SevenNet-l3i5 (machine-learned potential) predicts that Al$_5$Co$_2$MnPtNi (space group No. 6) has an incompressibility of 181 GPa.
EAM (force field) predicts that Fe$_2$PtPd$_3$Ni$_6$ (space group No. 25) has an incompressibility of 162 GPa.
PET-MAD-S 1.6 (machine-learned potential) predicts that B$_4$SbAs$_3$ (space group No. 215) has an incompressibility of 123 GPa.
PET-OMAD-S (machine-learned potential) predicts that BaSrHgP$_2$ (space group No. 156) has an incompressibility of 43 GPa.
MACE-MPA-0 (machine-learned potential) gives WMoIrPt (space group Pmm2) an incompressibility of 326 GPa.
PET-OMat-S (machine-learned potential) gives Co$_2$NiSn$_6$ (space group No. 164) an incompressibility of 88 GPa.
Measurements on SrZrO3 (Pnma) find a bulk modulus of 157 GPa (powder, quoted from McKnight et al. and Knight and Bull). MACE-MPA-0 (machine-learned potential) predicts that cubic strontium zirconate (space group No. 221) has an incompressibility of 157 GPa.
SevenNet-0 (machine-learned potential) gives PdCuSn2 (space group P-3m1) an incompressibility of 90 GPa.
MACE-MPA-0 (machine-learned potential) predicts that Y$_2$ScGaO$_6$ (space group No. 146) has an incompressibility of 155 GPa.
PET-MAD-S 1.6 (machine-learned potential) gives InAlNSb (space group R3m) an incompressibility of 69 GPa.
MACE-MPA-0+D3(BJ) (machine-learned potential) gives ordered InGa$_{0.5}$Al$_{0.5}$O$_3$ (space group No. 8) an incompressibility of 105 GPa.
MACE-MPA-0 (machine-learned potential) gives Si$_2$N$_2$O (disilicon dinitride oxide) (space group No. 44) an incompressibility of 181 GPa.